Formula & Space group & System & Method & Remark & Result & measured \\
\hline
orthorhombic strontium stannate & Pnma & - & PBEsol & - & average volume per atom 13.3 A^3/atom & volume = 13.13 Å³/atom (diffraction) \\
Tl2BiSbTe4 & C2/m & -0.75% uniaxial strain along [100] & PBE & - & computed minimum direct band gap 0.225 eV & - \\
Mg2CdZnO4 & Pm & +3.38% shear strain between [001] and [010] & AM05 & doubtful & hole effective mass m_h* harmonically averaged over directions 0.723 m_e & - \\
germanium monosulfide & - & two-dimensional (2D) nanosheet, -1.2% uniaxial strain in its plane, at right angles to a shortest lattice vector & PBE & - & EA 3.17 eV & - \\
PbGeSeTe & R3m & - & B3LYP & - & computed minimum direct band gap 1.270 eV & - \\
Al5BN3P3 & Cm & at 3 GPa & PBEsol & - & average volume per atom 13.5 A^3/atom & - \\
B1 scandium monosulfide & - & -1% biaxial strain in the (001) plane & r2SCAN & without LO-TO splitting & highest optical phonon frequency at Γ 336 cm^-1 & - \\
CaNi2O4 & I41/a & - & PBEsol & - & largest on-site spin moment 0.655 μ_B & - \\
BaSrSb4O12 & P2/m & - & PBE0@PBE & - & computed minimum direct band gap 5.553 eV & - \\
RuCoNi2Si8 & Cm & - & PET-OMat-S (machine-learned potential) & - & bulk modulus K 157 GPa & - \\
In3AuSn & Cm & - & PET-OMat-S (machine-learned potential) & doubtful & E_f -0.07 eV/atom & - \\
LuYSc2O6 & R32 & - & PBE & - & E_f -3.42 eV/atom & - \\
PtTe & R-3m & +0.5% biaxial strain in the (0001) plane & rev-vdW-DF2 & - & out-of-plane strain ε_⊥ for the (0001) orientation -0.666 % & - \\
Al4B4Sb5As3 & P3m1 & - & MACE-MPA-0 (machine-learned potential) & - & elastic stiffness coefficient c44 28.23 GPa; Poisson's ratio (Voigt–Reuss–Hill average) 0.318; Vickers hardness predicted by an empirical model 4.639 GPa; isotropic aggregate V_P 4.944 km s⁻¹; polycrystalline transverse sound velocity 2.557 km s⁻¹; elastic-constant Debye temperature T_D 305.3 K & - \\
CoNi3Si8 & Pmmm & -0.75% biaxial strain in the (001) plane & r2SCAN & - & longest Ni bond length in the first coordination shell 2.334 Å; out-of-plane strain ε_⊥ for the (001) orientation 0.497 % & - \\
TiWC & P3m1 & - & r2SCAN & - & average volume per atom 12.5 A^3/atom & - \\